{"compound": "ordered In₀.₈Al₀.₂As₀.₆Sb₀.₄(112̄0) surface", "space_group": "R3m", "system": "film thickness 6.5 Å", "method": "optPBE-vdW", "valence band maximum below the vacuum level [eV]": 5.05}
{"compound": "YAG (Y3Al5O12)", "space_group": "Ia-3d", "system": "Sc substituting for Y, 1 in 12", "method": "HSE06", "calculated width of the largest electronic gap close to EF [eV]": 6.162, "calculated HOMO-LUMO energy gap ΔEHL [eV]": 6.162, "measured": "undoped Y3Al5O12 (garnet, Ia-3d): optical gap 6.4 eV (single crystal)"}
{"compound": "SrGeF", "system": "slab model of the (112̄0) surface, thickness: approx. 8 Å, indexing: ordered cell, substitution: Si for outermost Ge", "method": "r2SCAN", "E_vac − E_CBM [eV]": 2.86}
{"compound": "Sn₂HfF₈", "space_group": "C2/m", "system": "freestanding sheet, 1L", "method": "PET-MAD-S 1.6 (machine-learned potential)", "remark": "doubtful: it includes the strain energy of another functional's geometry", "enthalpy of formation [eV/atom]": -3.12}
{"compound": "AgSn2Sb", "space_group": "R-3m", "system": "(11-20) surface, 4.2 Å film", "method": "r2SCAN", "vacuum work function [eV]": 4.51}
{"compound": "VMnAl2", "space_group": "F-43m", "system": "(110) surface, 12.4 Å film", "method": "r2SCAN", "remark": "doubtful", "largest single-site spin moment (m_max) [μ_B]": 3.380}
{"compound": "CsRbK2Pt2Te4", "space_group": "C2", "method": "HSE06", "calculated VBM–CBM gap [eV]": 1.66}
{"compound": "beta-SrHN(010) surface", "system": "film thickness 9.7 Å", "method": "HSEsol", "calculated VBM–CBM gap [eV]": 1.89}
{"compound": "fluorite PaO₂", "method": "r2SCAN+SOC", "electronic density of states near the Fermi level (within about 0.2 eV) [states/eV per atom]": 0.889, "mean magnitude of the group velocity on the Fermi surface [10⁵ m/s]": 1.766}
{"compound": "MgSnN2", "system": "(100) film, about 9 Å thick ({10-10} on the underlying hexagonal axes), with Si for the outermost Sn", "method": "PBEsol", "mean nearest-neighbour (NN) spacing [Å]": 1.905, "z_max − z_min of the atomic positions [Å]": 6.643, "dNN between a substituted site and the rest of the film [Å]": 1.659}
{"compound": "hexagonal HgO", "method": "HSE06+D3", "lattice parameter a [Å]": 3.674, "unit-cell parameter c [Å]": 8.855, "measured": "a = 3.577, c = 8.681 Å (diffraction)"}
{"compound": "Cu₂Au₃Sn", "space_group": "P1", "method": "r2SCAN", "remark": "doubtful: the cell and its end members may not have kept one structure", "mixing energy relative to Au₅Sn and Cu₅Sn in the R32 structure [meV atom⁻¹]": -11.17}
{"compound": "Ta₇Cu₆", "space_group": "R3̄m", "system": "Hf-for-Ta substitution (12-fold site), on 1 of 28 sublattice sites", "method": "r2SCAN", "electronic density of states near the Fermi level (within about 0.4 eV) [states/eV per atom]": 0.726}
{"compound": "Ba₂CaWO₆(010) surface", "space_group": "C2/m", "system": "film thickness 8.8 Å", "method": "SG4", "remark": "doubtful: it includes the strain energy of another functional's geometry", "E_surf [J m⁻²]": 0.96}
{"compound": "Sc₃PtGa₂Al₃(101̄0) surface", "space_group": "P6̄2m", "system": "film thickness 11.5 Å", "method": "r2SCAN", "vacuum work function [eV]": 3.74}
{"compound": "CaF₂(311) surface", "space_group": "Fm3̄m", "system": "film thickness 21.2 Å", "method": "HISS", "calculated minimum vertical band gap [eV]": 8.588, "measured": "bulk CaF2 (Fm-3m): smallest direct gap 12.1 eV (far-UV reflectance)"}
{"compound": "MoRh₃Zn₂(101) surface", "space_group": "P4/mmm", "system": "film thickness 8.2 Å", "method": "HSE06", "vacuum work function [eV]": 4.16}
{"compound": "Sr₃Ga₂As₄", "space_group": "C2/c", "method": "HSE06", "V/N [Å^3/atom]": 27.1}
{"compound": "InAlO3", "space_group": "R3", "system": "neutral Al vacancy (site 1 of 2), 40-atom cell, from the pure elements", "method": "PBEsol", "formation enthalpy [eV]": 12.29}
{"compound": "La₂PTe", "space_group": "Pmmn", "method": "r2SCAN", "V/N [Å^3/atom]": 31.0}
{"compound": "Lu₅Ir₂", "space_group": "C2/c", "method": "BLYP", "electronic density of states near the Fermi level (within about 0.4 eV) [states/eV per atom]": 0.866}
{"compound": "VHfNbC₃(112̄0) surface", "space_group": "P3m1", "system": "film thickness 6.2 Å", "method": "MACE-MPA-0 (machine-learned potential)", "E_surf [J m⁻²]": 2.50}
{"compound": "ZrTeHI", "space_group": "R3m", "system": "sheet, 1 layer", "method": "r2SCAN-L", "remark": "doubtful: it includes the strain energy of another functional's geometry", "enthalpy of formation [eV/atom]": -0.95}
{"compound": "TaIr4Al5", "space_group": "P4/mmm", "method": "PBEsol", "electronic density of states near the Fermi level (within about 0.2 eV) [states/eV per atom]": 0.244, "VRH shear modulus G [GPa]": 120.2, "modulus of elasticity (Hill average) [GPa]": 305.7, "elastic tensor component C11 [GPa]": 404.4, "elastic tensor component C12 [GPa]": 127.2, "elastic tensor component C13 [GPa]": 160.9}